DFT results

Calculations on MoNbCN (R3m) with PBEsol yield a lowest zone-center optical phonon frequency (negative if imaginary) of 160.6 cm⁻¹.
With PBE+D3(BJ), we obtain for trigonal ordered In0.25Ga0.75S (No. 156) an average volume per atom of 23 Å³/atom.
Calculations on cubic Li2CdPb (No. 225) with PBEsol yield an average volume per atom of 19 Å³/atom. Measurements on it find a volume of 18.71 Å³/atom (diffraction).
Calculations on tetragonal LaMnAu2 (No. 123) (ε_biax = -1% in the (001) plane) with PBEsol yield a cell length a of 3.299 angstrom, a c-axis length of 7.298 angstrom, a calculated density of 12.29 g cm⁻³, a nearest-neighbor distance averaged over all atoms of 2.861 angstrom, a shortest Mn–neighbor distance in the first coordination shell of 2.747 angstrom and a distance from Mn to its farthest first-shell neighbor of 2.747 angstrom.
Calculations on monoclinic TaMo3S6Se2 (No. 6) with optB86b-vdW (remark: doubtful) yield a mean density of states in a window of roughly ±0.4 eV centred on E_F of 0.253 states/eV per atom.
With MACE-MPA-0 (machine-learned potential), we obtain for orthorhombic Ti3VSi4 (No. 47) (ε_biax = -3% in the (010) plane) an E_strain of 23.00 meV per atom and an average in-plane stress (σ_xx + σ_yy)/2 (tensile > 0) of -9.561 GPa.
Calculations on CdAs (P63/mmc) with PBE yield a calculated density of 6.673 g cm⁻³, a nearest-neighbor distance averaged over all atoms of 2.867 angstrom, a cell length a of 4.221 angstrom, a c-axis length of 6.042 angstrom and a minimum distance from Cd to any other atom of 2.867 angstrom. Experimentally, CdAs (orthorhombic, Pbca) has a density of 6.63 g/cm³.
With PBEsol, we obtain for orthorhombic GaSc5N6 (No. 38) an effective mass of electrons of 0.47 m_0.
With r2SCAN, we obtain for monoclinic copper antimony disulfide (No. 15) (remark: doubtful) a directionally averaged hole effective mass (harmonic mean) of 0.977 m_0.
Calculations on CsCl-type MgPd with r2SCAN yield a mean density of states in a window of roughly ±0.2 eV centred on E_F of 0.412 states/eV per atom.
Calculations on tetragonal Cu2NiO3 (No. 131) (-1.2% axial strain in the [110] direction) with PBE yield a cell length a of 2.902 angstrom, a c-axis length of 15.47 angstrom, a calculated density of 5.958 g cm⁻³, a nearest-neighbor distance averaged over all atoms of 1.929 angstrom, a shortest Ni–neighbor distance in the first coordination shell of 1.900 angstrom and a distance from Ni to its farthest first-shell neighbor of 1.900 angstrom.
With WC, we obtain for hexagonal molybdenum phosphide (No. 194) (NiAs-type starting geometry) an average volume per atom of 14 Å³/atom. Experiment gives MoP (P-6m2) a volume of 14.35 Å³/atom (diffraction).